DFT results

formula & symmetry & case & functional & remark & result & observed \\
\hline
tetragonal AgGaTe$_2$ & I$\bar{4}$2d, #122 & Sc incorporated on the Ag sublattice, 1 in 8 & DFT-HSE06 & - & calculated widest gap near the Fermi level 1.094 eV; calculated gap between filled and empty levels 0.000 eV & undoped AgGaTe2 (chalcopyrite, I-42d): band gap 1.32 eV (298 K, direct) \\
β-RbCO$_2$ & - & - & DFT-r2SCAN & - & calculated widest gap near the Fermi level 3.413 eV; calculated gap between filled and empty levels 3.413 eV & - \\
rhombohedral Ba$_4$IrO$_6$ & R$\bar{3}$c, #167 & Sb incorporated on the Ir sublattice, 1 in 4 & SOGGA11 & - & calculated widest gap near the Fermi level 2.263 eV; calculated gap between filled and empty levels 0.000 eV & - \\
orthorhombic BaGa$_2$O$_4$ & Ama2, #40 & Ge incorporated on the Ga sublattice, 1 in 12 & DFT-HSE06 & - & calculated widest gap near the Fermi level 4.475 eV; calculated gap between filled and empty levels 0.000 eV & - \\
monoclinic TaS$_4$ & C2/c, #15 & I incorporated on the S sublattice (site 4 of 4), 1 in 32 & HSE06+D3(BJ) & - & calculated widest gap near the Fermi level 1.057 eV; calculated gap between filled and empty levels 0.000 eV & - \\
Mg15AuC24 & Cm & - & PBE0 & doubtful: the run may have ended in a false, metastable or unconverged electronic or spin state & calculated widest gap near the Fermi level 1.206 eV; calculated gap between filled and empty levels 0.000 eV; largest spin moment on one atom 0.041 μB & - \\
orthorhombic InGa$_3$Al$_2$N$_6$ & Pmm2, #25 & O incorporated on the N sublattice (site 4 of 4), 8.33% O & r2SCAN+D3(BJ) & - & calculated widest gap near the Fermi level 1.322 eV; calculated gap between filled and empty levels 0.000 eV & - \\
monoclinic MgZn$_2$O$_3$ & Pm, #6 & - & DFT-r2SCAN & - & calculated widest gap near the Fermi level 1.894 eV; calculated gap between filled and empty levels 1.894 eV & MgZn2O3 (alloy, P63mc): band gap 3.99 eV (film, optical transmission) \\
rhombohedral Cu$_3$NbSe$_3$Te & R3m, #160 & - & vdW-DF-C09 & - & calculated widest gap near the Fermi level 1.121 eV; calculated gap between filled and empty levels 1.121 eV & - \\
monoclinic Ba$_2$LaAg$_5$S$_6$ & C2/m, #12 & Br incorporated on the S sublattice (next to 5 Ag), 1 in 12 & DFT-HSE06 & - & calculated widest gap near the Fermi level 1.778 eV; calculated gap between filled and empty levels 0.000 eV & - \\
chalcopyrite AgInS$_2$ & - & Cr incorporated on the Ag sublattice, 1 in 8 & DFT-HSE06 & - & calculated widest gap near the Fermi level 0.520 eV; calculated gap between filled and empty levels 0.230 eV; net spin moment of the cell 5 μB; largest spin moment on one atom 4.112 μB & undoped AgInS2 (chalcopyrite, I-42d): band gap 1.9 eV (direct, at unspecified low temperature, electroreflectance) \\
Y2Sc2In3N7 & R3m & neutral Sc-on-Y antisite (site 1 of 2), 42-atom cell & WC & - & calculated widest gap near the Fermi level 1.039 eV; calculated gap between filled and empty levels 1.039 eV & - \\
rhombohedral Sb$_2$Se$_2$Te & R3m, #160 & Na incorporated on the Sb sublattice (next to 6 Se), 1 in 14 & DFT-HSE06 & - & calculated widest gap near the Fermi level 0.642 eV; calculated gap between filled and empty levels 0.000 eV & - \\
antiperovskite Ca$_3$SnO & - & Cl incorporated on the Sn sublattice, 1 in 7 & DFT-r2SCAN & - & calculated widest gap near the Fermi level 0.516 eV; calculated gap between filled and empty levels 0.000 eV & - \\
rhombohedral Na$_2$SiTeO$_6$ & R3, #146 & Ta incorporated on the Te sublattice, 1 in 4 & DFT-r2SCAN & - & calculated widest gap near the Fermi level 3.859 eV; calculated gap between filled and empty levels 0.256 eV & - \\
monoclinic FeSeS & P2$_1$/c, #14 & P incorporated on the S sublattice, 1 in 8 & DFT-HSE06 & - & calculated widest gap near the Fermi level 1.275 eV; calculated gap between filled and empty levels 1.275 eV; net spin moment of the cell 1 μB; largest spin moment on one atom 1.362 μB & - \\
orthorhombic Cd$_3$ZnS$_4$ & Amm2, #38 & neutral O in an interstitial position, 32-atom cell & DFT-r2SCAN & - & calculated widest gap near the Fermi level 1.622 eV; calculated gap between filled and empty levels 1.622 eV & - \\
ScGeBiTe4 & - & Cl substituting for Te (next to 3 Bi) in a sheet, 1 in 16 & DFT-r2SCAN & - & calculated widest gap near the Fermi level 0.664 eV; calculated gap between filled and empty levels 0.000 eV & - \\
trigonal SiSb$_4$Te$_7$ & P$\bar{3}$m1, #164 & Bi incorporated on the Si sublattice, 1 in 4 & DFT-r2SCAN & - & calculated widest gap near the Fermi level 0.214 eV; calculated gap between filled and empty levels 0.000 eV & - \\
BaSrSe2O6 & R-3 & - & DFT-HSE06 & - & calculated widest gap near the Fermi level 5.720 eV; calculated gap between filled and empty levels 5.720 eV & - \\
CaAl2SiO6 & Cc & - & r2SCAN+D3(BJ) & - & calculated widest gap near the Fermi level 5.608 eV; calculated gap between filled and empty levels 5.608 eV & - \\
tetragonal Ba$_3$InSe$_4$Cl & I4/mcm, #140 & neutral Li in an interstitial position, 36-atom cell & DFT-HSE06 & - & calculated widest gap near the Fermi level 2.026 eV; calculated gap between filled and empty levels 0.749 eV; net spin moment of the cell 1 μB; largest spin moment on one atom 0.173 μB & - \\
K2RbSbBr6 & R3, No. 146 & - & DFT-PBEsol & - & calculated widest gap near the Fermi level 3.120 eV; calculated gap between filled and empty levels 3.120 eV & - \\
high-pressure clinoenstatite (MgSiO$_3$) & - & Sb incorporated on the Si sublattice, 25% Sb & DFT (LDA) & - & calculated widest gap near the Fermi level 2.498 eV; calculated gap between filled and empty levels 0.000 eV & undoped MgSiO3 (enstatite, Pbca): band gap 8.8 eV (300 K, normal-incidence specular reflectance) \\
rhombohedral MgCoO$_3$ & R$\bar{3}$, #148 & F incorporated on the O sublattice, 1 in 24 & vdW-DF-C09 & - & calculated widest gap near the Fermi level 0.433 eV; calculated gap between filled and empty levels 0.000 eV & - \\
tetragonal Cs$_2$PbCl$_2$At$_2$ & I4/mmm, #139 & - & DD-RSH-CAM & - & calculated widest gap near the Fermi level 4.059 eV; calculated gap between filled and empty levels 4.059 eV & - \\
tetragonal In$_2$Ga$_2$PAs$_3$ & P$\bar{4}$m2, #115 & - & DFT-HSE06 & - & calculated widest gap near the Fermi level 0.955 eV; calculated gap between filled and empty levels 0.955 eV & - \\
tetragonal Cs$_3$MnF$_7$ & P4/mbm, #127 & K incorporated on the Cs sublattice (10-fold site), 1 in 12 & PBEsol+U & - & calculated widest gap near the Fermi level 2.001 eV; calculated gap between filled and empty levels 2.001 eV & - \\
triclinic Na$_2$Ti$_6$O$_{13}$ & P$\bar{1}$, #2 & - & DFT-HSE06 & - & calculated widest gap near the Fermi level 4.652 eV; calculated gap between filled and empty levels 4.652 eV & Na2Ti6O13 (C2/m): band gap 3.5 eV (powder) \\
trigonal Ga$_8$TeSe$_6$S & P3m1, #156 & - & DFT (LDA) & - & calculated widest gap near the Fermi level 0.312 eV; calculated gap between filled and empty levels 0.312 eV & - \\
Sn3F8 & P21/c & As substituting for Sn (6-fold site), 1 in 12 & DFT-HSE06 & doubtful & calculated widest gap near the Fermi level 1.572 eV & - \\
orthorhombic Al$_3$As$_2$Sb & Pmn2$_1$, #31 & - & DFT-HSE06 & - & calculated widest gap near the Fermi level 1.351 eV; calculated gap between filled and empty levels 1.351 eV & - \\